monoclinic Br1 Cl1 Nb1 S2 in Cm by r²SCAN+D4 -> formation energy -1.03 eV atom⁻¹
delafossite AgCrO2 in R-3m by r²SCAN+U -> formation energy -1.65 eV atom⁻¹
cubic I2 Pb1 in Pn-3m by r²SCAN+rVV10 -> formation energy -0.43 eV atom⁻¹ [expt.: I2 Pb1 (P-3m1): formation enthalpy -175.5 kJ/mol (standard enthalpy quoted from a thermochemical table)]
tetragonal Mo1 Te1 Ti1 in P4/nmm by r²SCAN+D4 -> formation energy -0.42 eV atom⁻¹
hexagonal Te2 Th1 in P-62m by r²SCAN+rVV10 -> formation energy -1.43 eV atom⁻¹
orthorhombic O1 Pb4 Se3 in Pmmn by r²SCAN -> formation energy -0.77 eV atom⁻¹
orthorhombic As3 Ca1 Th2 in Immm by r²SCAN -> formation energy -1.61 eV atom⁻¹
trigonal Ba3 F4 Sb2 Te4 in P3m1 by r²SCAN+rVV10 -> formation energy -2.26 eV atom⁻¹